r2SCAN predicts that intermetallic Mn4Fe2Zn [I4/mmm, no. 139] has a density ρ of 7.05 g/cc, a formation energy ΔEcp relative to the most competing phases of 78 meV/atom, a cohesion energy of 3.34 eV per atom and a DOS at EF of 0.55 per eV per atom.

r2SCAN predicts that the bismuth molybdenum oxide Bi2MoO6 [Fmm2, no. 42] has a heat of formation of -1.73 eV per atom.

PBE predicts that CaMgPb [Pnma] has a volume per atom of 28.4 Å³ per atom.

r2SCAN gives the titanium copper germanide TiCuGe [P6_3mc, no. 186] an incompressibility of 141 GPa.

r²SCAN+U+rVV10 predicts that the manganese ruthenium bromide MnRuBr5 [C2/m, no. 12] has a calculated band gap Eg of 0.37 eV.

HSE06 predicts that YHBr2 [P63/mmc] has a calculated band gap Eg of 4.59 eV.

r2SCAN predicts that the uranium iridium platinum silicide UIrPtSi2 [P4/nmm, no. 129] has a volume per atom of 17.2 Å³ per atom.

r2SCAN predicts that MnO(SeO3) [P2_1/m, no. 11] has a volume per atom of 12.3 Å³ per atom. Experimentally, MnO(SeO3) (Pnma) has a volume of 13.39 Å³/atom (diffraction).

r2SCAN gives the cesium cadmium technetium chloride Cs2CdTcCl6 [Fm-3m, no. 225] a net spin moment of 0.00 μ_B/atom.

r2SCAN gives Li4MgNiSn2 [Pmm2] a volume per atom of 16.4 Å³ per atom.

r²SCAN+rVV10 predicts that cesium germanium trichloride [P2_12_12_1, no. 19] has a volume per atom of 31.2 Å³ per atom.

r2SCAN predicts that rock-salt barium telluride has a density ρ of 4.99 g/cc. When it is measured, the density is 5.13 g/cm³ (298 K).

r2SCAN gives LiOsO3 [R-3c] a maximum local magnetic moment of 1.04 μ_B and a saturation magnetic polarisation Js of 0.00 T.

PBEsol gives SmPb2Sn [P4/mmm] a f-electron excitation energy to the unoccupied bands in the Hubbard-I approximation of 6.2 eV.

r²SCAN+D4 predicts that Cu2Sb2Si2O11 [C2/m] (remark: the magnetic order is undecided) has a net spin moment of 0.12 μ_B/atom.

PBE gives LaCoSi [P213] a net spin moment of 0.00 μ_B/atom.